Pd2Si (P-62m); PBE; mean atomic volume 14.4 Å^3/atom; vs measured: volume 13.94 Å³/atom (diffraction)
perovskite SrVO3, biaxially strained by -0.5% in the (110) plane; PET-OMat-S (machine-learned potential); mean atomic volume 11.9 Å^3/atom; vs measured: unstrained SrVO3 (Pm-3m): volume 11.33 Å³/atom (diffraction)